Calculated properties

Within r²SCAN+rVV10, the reaction MoCl5 → MoCl4* + Cl* at a full inhibitor layer of trimethoxy(propyl)silane (bound by Si(nPr)(OMe)3 → SiC6H15O3* + ½ H2; 1.8 per nm²) on Pt(111) (clean surface) (1.67 nm² cell) (remark: the inhibitors move aside, over an unknown barrier) is found to have a TS bond length of the reacting Mo–Cl pair of 2.65 Å, a TS bond length of the reacting Mo–Pt pair of 2.61 Å and a TS bond length of the reacting Cl–Pt pair of 3.06 Å.

The reaction C8H17S* → C8H16 + SH* at a full inhibitor layer of 1-octanethiol (bound by OctSH + OH* → C8H17S* + H2O; 4.5 per nm²) on amorphous Al2O3 film surface with an areal OH density of 7.2/nm² (1.11 nm² cell) was studied in transition-state theory on ωB97M-V//r²SCAN+rVV10 (remark: r2SCAN+rVV10 missed its lab check on layers' densities and losses; one patch of a glass that a learned potential made; the slab has a lower form; with estimated vibrations), where its decadic logarithm of the rate constant for the forward step in s⁻¹ at 250 °C equals -7.8.

Within DFT-r2SCAN, NaAuGe (Imm2) (axes a < b < c) is found to have a length of lattice vector a of 4.424 Å, a cell parameter along the b axis of 7.235 Å and a unit-cell parameter c of 7.546 Å. Experimentally, it has a = 4.422, b = 7.238, c = 7.531 Å (diffraction, on the paper's own axes).

Within a mean-field microkinetic model on optB88-vdW//rev-vdW-DF2 (worse than guessing on published processes), Rh thermal ALD on Rh(111) with a RhCp(C2H4)2–O3–H2 pulse sequence (doses: 10 Pa for 2 s then 100 Pa for 10 s then 100 Pa for 10 s, with 5 s purges) (remark: this model missed its lab check; the model has no sink for the precursor's carbon, so any that stays limits growth) is found to have a bottom of the ALD process temperature window, scan of 50–400 °C of 100 °C.

the gas-phase dissociative ionization e⁻ + Se(vinyl) → Se + C2H3⁺ + 2 e⁻ was studied in r²SCAN-D4//ωB97X-D3(BJ) (remark: not checked against measurements), where its 0 K thermochemical threshold energy equals 11.96 eV.

The aluminum self-interstitial in w-AlN (charge 0, spin 1/2, about Cs symmetry, nucleus: Al with 4 N at 1.87 to 1.91 Å, 2.83 Å from the atom with the most spin) was studied in DD-PBE0 on HSE06 geometries, where its ²⁷Al CQ equals -2.33 MHz and its net spin within the atom's Voronoi cell equals 0.008 electrons.

atomic F adsorbed on amorphous SiO2 with 4.1 Si-CH3 per nm² (coverage 0.69 per nm², reacted: on 1 Si, CH3 came loose from the slab, and in the surface 1 Si-C bond opened) was studied in rev-vdW-DF2//r²SCAN+rVV10 (remark: not checked against measurements; one small patch, and a learned potential made the glass; other products may be lower), where its adsorption energy of the reacted state relative to the gas-phase molecule (negative if exothermic) equals -3.23 eV.

the O*-assisted conversion of Ir(acac)2* to Ir(CH3C(O)CC(CH3)O)(acac)* + OH* on Ir(211) (acac: acetylacetonate) was studied in r²SCAN+rVV10//rev-vdW-DF2 (remark: the same calculation in rev-vdW-DF2 missed its lab check; the barrier may be too low, as DFT didn't follow the whole path; the barrier may be far too high, as the path may not begin at the reactant's lowest pose), where its activation barrier with respect to the separately adsorbed reactants equals 2.55 eV.